CoPtF6 (R-3) was studied in DFT-PBE, where its net magnetic moment equals 0.38 μB per atom.
Y2Al2C3 (R-3m) was studied in r2SCAN+D3, where its volume equals 13.8 Å³ per atom.
Within r2SCAN+U, Ca4NiO5 (R-3m) is found to have a largest atomic moment of 1.70 μB, a magnetisation of 0.00 T and a lead of parallel spins over the best other order of -35.7 meV per magnetic atom.
WC (Fm-3m) was studied in DFT-PBE, where its volume equals 10.5 Å³ per atom. In experiments on WC (P-6m2), the volume is 10.38 Å³/atom (diffraction).
SbO2F (Pnma) was studied in DFT-HSE06, where its computed least direct gap equals 3.53 eV.
Within r2SCAN+rVV10, Tl3ScO3 (P2_1/m) is found to have a density of 9.10 g/cm³, an energy above competing phases of 14 meV/atom and a cohesive energy of 4.65 eV/atom.
(C6O2Cl4)(Cl2) (C2/c) was studied in r2SCAN+D4, where its density equals 1.99 g/cm³.
Within DFT-r2SCAN, Gd4W4Os11 (R-3m) is found to have a computed band gap of 0.00 eV.
Rb2TlInH4 (Amm2) was studied in DFT-r2SCAN, where its electronic permittivity by r2SCAN equals 7.21.
Sr3Ni3MoF24 (R3m) (ISPIN = 1) was studied in DFT-r2SCAN, where its computed least direct gap equals 2.45 eV.
Within r2SCAN+D4, zirconium oxysulfide (R-3m) is found to have a volume of 17.0 Å³ per atom. In the lab, ZrOS (P213) shows a volume of 15.40 Å³/atom (diffraction).
GdSF (P4/nmm) was studied in r2SCAN+rVV10, where its largest atomic moment equals 6.92 μB, its magnetisation equals 1.64 T and its lead of parallel spins over the best other order equals 1 meV per magnetic atom.
Within DFT-r2SCAN, Ti2NbAs3 (P63/mmc) is found to have a computed band gap of 0.00 eV.
Fr2CdSnTe4 (I-42m) was studied in DFT-HSE06, where its computed least direct gap equals 2.14 eV.
Within DFT-PBEsol, monoclinic copper(II) fluoride is found to have a width W of the frontier d bands of 1.40 eV, a strongest hopping in the frontier d bands of 0.129 eV and a spread of the frontier d orbitals' levels of 0.00 eV.
Within r2SCAN+U, NaCrTcO4 (P1) is found to have a net magnetic moment of 0.00 μB per atom.
Within DFT-PBE, EuPt2In (Pnma) is found to have a volume of 22.5 Å³ per atom.
Within DFT-PBE, MnIrAl (I-4m2) is found to have a density of 9.02 g/cm³, an energy above competing phases of 345 meV/atom, a cohesive energy of 5.17 eV/atom and a states at Fermi level of 0.41 per eV per atom.
Within DFT-HSE06, Sr2LuTaO6 (P21/m) is found to have a computed least direct gap of 4.56 eV.
Ba2Pb(AsO4)2 (R-3m) was studied in DFT-r2SCAN, where its volume equals 15.4 Å³ per atom.
Within r2SCAN+rVV10, KPa(BO3)2 (R-3) is found to have a formation energy of -3.01 eV per atom.
HfTiN2Cl2 (P21/m) was studied in r2SCAN+rVV10, where its formation energy equals -2.00 eV per atom.
Within PBEsol+U+V (each end's U and V by linear response), lithium manganese phosphate (I-4) (element: Li) is found to have a mean voltage for removing all the Li, by PBEsol+U+V of 4.15 V.
KBi2CuS4 (Cmc2_1) was studied in r2SCAN+rVV10, where its density equals 5.57 g/cm³, its energy above competing phases equals 2 meV/atom and its cohesive energy equals 3.47 eV/atom.